First-principles data

Q: What does DFT-PBE give for Ga<sub>2</sub>AlN<sub>3</sub> in P-3m1?
A: The ρ is 6.197 g/cc, the mean NN distance is 2.091 angstrom, the lattice parameter a is 2.974 angstrom, the unit-cell parameter c is 7.292 angstrom and the Ga-site bond length averaged over the 6 nearest neighbours is 2.124 angstrom.

Task: estimate the DFT (LDA) result for Fe<sub>2</sub>B in I4/mcm (spins ferromagnetic) (remark: doubtful).
Answer: magnetic moment 0.72 Bohr magnetons per atom
Experiment gives Fe2B (I4/mcm) a saturation moment per atom of 1.27 μB (extrapolated to 0 K).

Task: estimate the DFT-PBE result for a two-dimensional crystal of CdBrI.
Answer: theoretical band gap E<sub>g</sub> 2.56 eV

Task: estimate the DFT-PBEsol result for 2H-SiC (at 10 GPa).
Answer: volume 9.9 Å³ per atom
When SiC (P63mc) at ambient pressure is measured, the volume is 10.34 Å³/atom (diffraction).

Task: estimate the DFT-r2SCAN result for WO3 in Cmcm (+2.4% uniaxial strain along [001]).
Answer: volume 14.2 Å³ per atom
Experimentally, unstrained WO3 (P21/c) has a volume of 13.22 Å³/atom (diffraction).

Q: What does DFT-PBEsol give for K<sub>2</sub>BiSbTe<sub>4</sub> in C2/m?
A: The volume is 35.3 Å³ per atom.

Task: estimate the DFT-PBEsol result for Ba<sub>3</sub>Sn<sub>2</sub>As<sub>4</sub> in P2<sub>1</sub>/c (+3.6% uniaxial strain along [001]).
Answer: theoretical minimum vertical band gap 0.697 eV

Task: estimate the DFT-r2SCAN result for YCl<sub>3</sub> in P6<sub>3</sub>/m (-0.8% uniaxial strain along [0001]).
Answer: theoretical band gap E<sub>g</sub> 4.45 eV